Simulation summary

[r2SCAN+D4] zirconium nitride iodide (space group R-3m): mean atomic volume = 21.3 A^3/atom
[at 0 K, r2SCAN] Ag1 Cd1 O4 V1 (space group I-4): maximum rij^S = 9.32 pm/V, highest clamped EO figure of merit n³r = 74.3 pm/V, clamped n³r/ε in the optimal direction (ε parallel to the applied field) = 9.23 pm/V
[DFT-PBEsol] Be2 Ca1 La1 Si2 (space group P-3m1): formation energy = -0.47 eV/atom
[DFT-HSE06] antimony tribromide (space group P2_12_12_1): computed Eg^dir = 4.20 eV
[DFT-r2SCAN] BaPt2 (space group P6/mmm): spectral bandwidth of optical hyperbolicity = 0.00 eV, C* value in CIELAB colour space = 2, L* value = 74, a* = 1, b* (yellowness/blueness) = -2, plasma energy (minimum over polarisation directions) = 1.15 eV
[r2SCAN+rVV10] Ag4 Br1 Cu1 I4 (space group I4): mean atomic volume = 26.2 A^3/atom
[Boltzmann equation in r2SCAN] Cl1 Cu1 In2 S3 (space group R-3m): isotropic average of the lattice thermal conductivity tensor at 300 K (Boltzmann transport, r2SCAN meta-GGA) = 3.12 W/m-K
[DFT-HSE06] Ca2 Cl7 Cs3 (space group I4/mmm): computed Eg^dir = 6.77 eV
[DFT-r2SCAN] Ge1 I2 La2 (space group R-3m): energy separation between the highest and second-highest valence bands at the VBM k-point = 0.00 eV, minimum energy separation to the next conduction band for states near the CBM = 1.56 eV, smallest energy separation to the next band among states near the valence band maximum = 0.00 eV, ⟨mh*⟩ parallel to the layers (r²SCAN) = 0.83 mₑ
[r2SCAN+rVV10 with independent particles and HSE06's gap, where absorption reaches 1 per μm] Li2 Mg1 N2 Zn1 (space group R3m): threshold energy hν for an absorption coefficient of 1 per micron = 2.70 eV
[HSE06 with spin-orbit coupling] rhombohedral germanium selenide: computed band gap = 0.49 eV [observed: GeSe (Pnma): band gap 1.08 eV (indirect)]
[r2SCAN+rVV10, for the best-conducting or the mean polarisation] C4 K1 Tl1 (space group Cmmm): first plasmon energy Ep (best-conducting or mean polarisation) = 7.49 eV
[DFT-r2SCAN] Ag3 Sb4 Y3 (space group I-43d): formation energy = -0.72 eV/atom
[r2SCAN+rVV10] BaZnSb2 (space group I4/mmm): flat-surface solar absorptance = 54 %, −ε1/ε2 at 633 nm = 0.00, optical reflectivity at a wavelength of 633 nm = 27 %, visible light transmission (VLT) at 10 nm film thickness = 51 %, polarization-dependent reflectance difference (633 nm) = 11 points, intermediate-to-maximum principal plasma frequency ratio = 1
[linear response in PBEsol] YbTl (space group Pm-3m): electron-phonon mass enhancement parameter λ = 0.22
[r2SCAN+rVV10] sulfur monochloride (space group Aea2): net magnetic moment μ = 0.00 μB per atom
[DFT-r2SCAN] Hg3 Pb1 Sr2 (space group P3m1): formation energy = -0.56 eV/atom
[DFT-r2SCAN] Ba1 Li7 Zn1 (space group Pmm2): mean atomic volume = 24.7 A^3/atom
[r2SCAN+rVV10] wurtz-stannite Ag2CdGeS4: net magnetic moment μ = 0.00 μB per atom
[r2SCAN+rVV10] Pa2SnO6 (space group P-31m): effective hole mass mh* along the direction of largest mass = 2.38 mₑ, energy separation between the highest and second-highest valence bands at the VBM k-point = 2.01 eV, minimum energy separation to the next conduction band for states near the CBM = 0.43 eV, smallest energy separation to the next band among states near the valence band maximum = 1.90 eV
[DFT-PBEsol] lithium sulfate (space group Fddd): electronic contribution to the dielectric constant = 2.56, frequency of the lowest-lying optic mode at the zone centre = -125 1/cm, frequency of the highest optical mode at the Γ point (LO–TO splitting included) = 1195 1/cm
[DFT-HSE06] thortveitite-type Ca2As2O7 (space group C2/m): computed Eg^dir = 5.71 eV
[DFT-PBEsol] Bi2CdS4 (space group Fd-3m): formation energy = -0.43 eV/atom
[r2SCAN+rVV10] Na4BaTe2 (space group R3m): mean atomic volume = 36.9 A^3/atom
[DFT-r2SCAN] otavite (cadmium carbonate): mean atomic volume = 11.5 A^3/atom [observed: volume 11.39 Å³/atom (diffraction)]
[r2SCAN+rVV10] TiO(OH)2 (space group Ima2): D_calc = 3.16 g cm⁻³, energy above the convex hull of competing phases = 62 meV atom⁻¹, cohesive energy = 5.18 eV/atom
[PBEsol, harmonic] Cd1 Pb1 S2 (space group R-3m): lowest Γ-point optical phonon frequency (PBEsol, negative if imaginary) = 67 1/cm, ω_max(Γ) (PBEsol, no NAC) = 251 1/cm, min ωph(q) over cell-doubling q (PBEsol, < 0 if imaginary) = 42 1/cm, GGA-PBEsol frequency of the leading phonon instability (negative, 0 if absent) = 0 1/cm, maximum lattice vibrational frequency at the PBEsol level = 251 1/cm, ⟨ωph⟩ from PBEsol = 127 1/cm
[r2SCAN with independent particles and HSE06's gap] Cu1 Li2 S4 Ta1 (space group P-42m): ion-clamped dielectric constant within the independent-particle approximation (IPA) = 4.20, V-number = 15.3, spread in the absorption edge across light polarizations = 0.38 eV, optical absorption coefficient α at 589 nm = 0.00 per μm
[r2SCAN, averaged at 300 K] Li3 Sb3 Sn1 Te7 (space group R3): mean hole effective mass mh* = 0.27 mₑ
[r2SCAN+rVV10] sodium iodide (space group P6_3/mmc): total (electronic + ionic) dielectric constant = 4.8 [observed: NaI (Fm-3m): static permittivity 7.28 (293 K)]
[rev-vdW-DF2] As1 Nb1 Si1 (space group P4/nmm): mean atomic volume = 16.2 A^3/atom [observed: volume 16.04 Å³/atom (diffraction)]
[DFT-r2SCAN] Na1 Sn1 Tl2 (space group Fm-3m): net magnetic moment μ = 0.00 μB per atom